With PBE, we obtain for B20 CoSi in P213 an a-axis length of 4.431 angstrom, a ρ of 6.646 g/cc and an average nearest-neighbor distance ⟨dNN⟩ of 2.316 angstrom. Experimentally, it has a = 4.444 Å (B20) and a density of 6.56 g/cm³ (300 K).
With PBEsol, we obtain for monoclinic ZrTa2Nb3N6 in Cm, No. 8 (+0.75% [001] uniaxial strain) a volume per atom of 10.7 A^3/atom.
With PBE, we obtain for tetragonal MoCo in P4/mmm, No. 123 a ρ of 9.617 g/cc, an average nearest-neighbor distance ⟨dNN⟩ of 2.540 angstrom, an a-axis length of 2.645 angstrom, a unit-cell parameter c of 11.47 angstrom and an avg. 1NN shell distance (Co site) of 2.588 angstrom.
Calculations on orthorhombic Fe3CoNi8 in Pmmm, No. 47 with MACE-MPA-0 (machine-learned potential) yield a lowest zone-center optical phonon frequency (negative if imaginary) of 110.7 cm^-1.
With PBEsol, we obtain for hexagonal Ba2CuS3 in P-6, No. 174 (under 1.5 GPa pressure) a maximum atom-resolved spin moment of 0.000 μB.
Calculations on monoclinic Ca2Sn2Se3Te3 in Cm, No. 8 with PBEsol yield a density of states within about 0.2 eV of the Fermi energy of 0.198 states/eV per atom.
With PBEsol, we obtain for cubic GaSb (+3% [111] uniaxial strain) a volume per atom of 29.1 A^3/atom.
Calculations on hexagonal LuTe in P-6m2, No. 187 with PET-OMat-S (machine-learned potential) yield an enthalpy of formation of -1.12 eV/atom.
Calculations on tetragonal ZnSnO2 in P4mm, No. 99 with LAK yield a computed minimum direct band gap of 2.069 eV.
Calculations on a sheet of ZnGeCl6 with HSE06@PBE yield an E_vac − E_VBM of 8.71 eV.
Calculations on elpasolite Cs2AgInCl6 (+2% [111] uniaxial strain) with PBEsol yield a volume per atom of 28.1 A^3/atom. When unstrained Cs2AgInCl6 (Fm-3m) is measured, the volume is 28.68 Å³/atom (213 K, diffraction).
With PET-OMat-S (machine-learned potential), we obtain for cubic W6PtCo in Pm-3, No. 200 a lowest zone-center optical phonon frequency (negative if imaginary) of 75.90 cm^-1.
With PBE, we obtain for rhombohedral RhCo in R-3m, No. 166 a density of states within about 0.2 eV of the Fermi energy of 1.488 states/eV per atom, an average Fermi velocity of 3.473 10⁵ m/s, a spin polarisation in the vicinity of the Fermi level of -32.92 %, a maximum atom-resolved spin moment of 1.875 μB and a total-energy difference E − E_P-6m2 of 27.46 meV/atom.
With PBEsol, we obtain for RuPdZnPb in P4mm (+1.6% biaxial strain in the (001) plane) a lowest zone-center optical phonon frequency (negative if imaginary) of 82.03 cm^-1.
Calculations on MgAgAs-type ScAuSn with PBEsol yield a lowest zone-center optical phonon frequency (negative if imaginary) of 161.2 cm^-1.
Calculations on Cs3RbF4 in Cmmm (+1.5% uniaxial strain along [100], other dimensions held) with PBE0@PBE yield a computed minimum direct band gap of 7.937 eV.
With PBEsol, we obtain for rhombohedral VAlO3 in R32, No. 155 (under biaxial strain of +1.5% in the (0001) plane, other dimensions fixed) (remark: doubtful: the average over energy may be far from the value at the Fermi level itself, and can even change the other way) a density of states within about 0.2 eV of the Fermi energy of 0.503 states/eV per atom.
With PET-OMat-S (machine-learned potential), we obtain for monoclinic In2Sc3Al3N8 in Pm, No. 6 a Hill-averaged shear modulus GH of 61.10 GPa, a Young's modulus E in the Hill approximation of 160.6 GPa, a Poisson's ratio (Voigt–Reuss–Hill average) of 0.314, a longitudinal sound velocity vl (polycrystalline) of 7.190 km s⁻¹, a transverse elastic wave velocity in the polycrystal of 3.742 km s⁻¹ and a Debye temperature ΘD from the average sound velocity of 526.7 K.
Calculations on GeSb2SeTe3 in Imm2 with PET-OMat-S (machine-learned potential) (remark: without LO-TO splitting) yield an ω_max(Γ) of 208 cm^-1.
With PBE0@PBE, we obtain for HgAsNI2 in Amm2 (on the lattice of HgPNI2) a computed electronic band gap of 2.60 eV.
Calculations on Pb4Sn3S5Se2 in R3m (-3% biaxial strain in the (0001) plane) with PET-MAD-S 1.6 (machine-learned potential) yield a volume per atom of 26.0 A^3/atom.
With PBEsol, we obtain for Nb5Ti3N8 in P2/m a volume per atom of 10.1 A^3/atom.
With LDA (VWN), we obtain for hexagonal MoPtSe4 in P-6m2, No. 187 (under 1.5 GPa pressure) a density of states within about 0.2 eV of the Fermi energy of 0.542 states/eV per atom.
With RPBE, we obtain for Tl2KVF6 in Fm-3m a density of states within about 0.2 eV of the Fermi energy of 0.750 states/eV per atom, a spin polarisation in the vicinity of the Fermi level of 100 % and a maximum atom-resolved spin moment of 1.857 μB.
Calculations on orthorhombic MnFe2Pt4Ni5 in Pmm2, No. 25 with PBE yield a density of states within about 0.4 eV of the Fermi energy of 0.896 states/eV per atom, a spin polarisation in the vicinity of the Fermi level of -28.48 % and a maximum atom-resolved spin moment of 3.327 μB.
With PBEsol, we obtain for orthorhombic Re3Co5 in Pmm2, No. 25 ((010)-plane biaxial strain: -1.2%) an a-axis length of 2.578 angstrom, a b of 4.167 angstrom, a unit-cell parameter c of 8.804 angstrom, a ρ of 14.98 g/cc, an average nearest-neighbor distance ⟨dNN⟩ of 2.465 angstrom and a shortest Re–X distance (X in the first shell) of 2.489 angstrom.
Calculations on a two-dimensional structure of ZrS2 (strained +1% along both in-plane axes) with PBE (remark: without LO-TO splitting) yield an ω_max(Γ) of 326 cm^-1.
Calculations on rhombohedral IrCu2Al in R3m, No. 160 (at the lattice parameters of AgCu2Al) with r2SCAN yield an average nearest-neighbor distance ⟨dNN⟩ of 2.544 angstrom and a mean bond length between the Ir site and its 14 nearest neighbours of 2.782 angstrom.
With PBEsol, we obtain for monoclinic Sr2ZnTeO6 in C2/m, No. 12 (under biaxial strain of +1.5% in the (001) plane, other dimensions fixed) a strain energy of 4.914 meV/atom and a ⟨σ∥⟩ (tension positive) of 4.391 GPa.
Calculations on tetragonal Be12Pt in I4/mmm, No. 139 with PBE (remark: without LO-TO splitting) yield an ω_max(Γ) of 841 cm^-1.
Calculations on rhombohedral K4CdP2 in R-3m, No. 166 (+2% [0001] uniaxial strain) with PBEsol yield a computed minimum direct band gap of 1.077 eV.
Calculations on tetragonal Bi2S2Te in I4_1md, No. 109 with WC yield an average electron effective mass of 0.89 m_0.